DFT results

According to PBEsol, CaRhGe3 (space group Pm-3n) has a theoretical density of 6.68 g/cm3 and a DOS(EF) of 0.31 per eV per atom.

According to r2SCAN+rVV10, a neutral Se vacancy in RbBiSe2 (space group R-3m) (Se-rich) has a formation energy E_f of 2.56 eV.

According to PBEsol against the same structure relaxed again, Ga2 Ni1 Y1 (space group Cmcm, no. 63) (compare: structure) has a PBEsol energy above the lower-energy polymorph reported for this attempt of -12 meV/atom.

According to derived from HSE06, and from the study of self-trapping (r2SCAN, with the carrier's self-interaction removed), with any spin-orbit correction, Cl5 Cu1 K4 (space group P2₁/m, no. 11) has a calculated band gap (including any spin-orbit correction) minus the self-trapped hole level depth of 2.73 eV.

According to r2SCAN, B6 Co14 Fe3 Ni6 (space group R3̄m, no. 166) has a net magnetic moment μ of 1.05 μB/atom.

At the a learned potential, on slabs that it relaxed and DFT didn't level, B2 Li1 Na1 O5 Zn1 (space group P1̄, no. 2) shows a weighted surface energy ⟨γ⟩ from the Wulff construction (slabs optimised with an ML potential, not with DFT) of 0.42 J/m^2, a percentage area of the dominant form in the equilibrium habit, from slabs optimised with a machine-learned interatomic potential and not DFT of 49 %, a Wulff shape flatness (MLIP-relaxed slabs, no DFT relaxation) of 1.7, an equilibrium crystal shape (ECS) elongation from MLFF-relaxed slabs without DFT relaxation of 1.49 and a sphericity of the equilibrium crystal shape from slabs relaxed with a machine-learning potential rather than DFT of 0.78.

According to LAK, Ge2 P4 Si1 (space group I4̄2m, no. 121) has a theoretical density of 3.35 g/cm3 and an energy relative to competing phases of 48 meV/atom.

According to HSE06, Ir1 K1 Te3 (space group P2₁/m, no. 11) has a calculated energy band gap of 0.00 eV.

According to r2SCAN+rVV10, germanium disulfide (space group Pm, no. 6) has a formation energy of -0.34 eV/atom. Experiment gives GeS2 (phase not stated) a formation enthalpy of -125.4 kJ/mol, or -0.4332 eV/atom (298 K).

According to the study of doping limits (r2SCAN, against HSE06's band edges), anti-K2NiF4-type Sr₄Sb₂O has a p-type doping limit above the VBM of -0.32 eV and an n-type pinning energy below the CBM of -0.54 eV.

At the r2SCAN level, the (001) facet of Cu1 Li1 S4 Sb2 (space group Pm, no. 6) shows a surface energy γ of 0.20 J/m^2.

According to HSE06, MgZnBeTe3 (space group Cc) has a calculated energy band gap of 2.92 eV.

At the r2SCAN level, the (010) facet of Ag13 Zn2 (space group P1̄, no. 2) shows a work function φ of 4.22 eV.

At the r2SCAN level, the (101̄0) facet of Ni1 Sb2 Zr6 (space group P6̄2m, no. 189) (treated as non-magnetic) shows a work function φ of 3.90 eV.

At the HSE06 level, Mg12 O13 (space group Cmme, no. 67) shows a calculated energy band gap of 4.69 eV.

According to r2SCAN, Co18 Cu2 Fe10 Ga13 Nb1 Ni4 (space group Pm, no. 6) (remark: the magnetic order is undecided) has a maximum local magnetic moment of 3.10 μB, a magnetization of 0.00 T, an abs((N_↑ − N_↓)/(N_↑ + N_↓)) at EF of 0.00 % and an energy gain of the FM state over the most stable alternative spin configuration of -3 meV per magnetic atom.

According to LDA against the same mixture relaxed again, ScCoRuSi (space group F-43m) (compare: mixture) has a LDA energy relative to the mixture of competing phases of -5 meV/atom.

At the r2SCAN+rVV10 level, the (0001) facet of Al1 Ga7 O12 (space group R3̄, no. 148) shows a surface energy γ of 1.48 J/m^2.

According to mBJ, Ag1 Al23 Sn12 Te12 (space group P1, no. 1) has a calculated mBJ band gap of 0.61 eV.

At the r2SCAN+rVV10 level, HfSn2O4 (space group P42/mbc) shows a formation energy of -2.40 eV/atom.

At the HSEsol level, CaSnO3 (space group R-3) shows a volume per atom of 13.0 Å³ per atom. When it is measured, the volume is 13.29 Å³/atom (diffraction).

At the r2SCAN level, Sc2Hf8Sn2N9 (space group R-3m) shows a theoretical density of 11.28 g/cm3, an energy relative to competing phases of 47 meV/atom, a cohesive energy Ec of 6.88 eV/atom and a DOS(EF) of 0.24 per eV per atom.

According to r2SCAN+rVV10, lithium indium oxide (space group I4₁/amd, no. 141) has an energy relative to competing phases of -44 meV/atom.

According to r2SCAN+U, Mn2TiO6 (space group P42/mnm) has a modulus of rigidity (G) of 123 GPa and a tensile modulus of 314 GPa.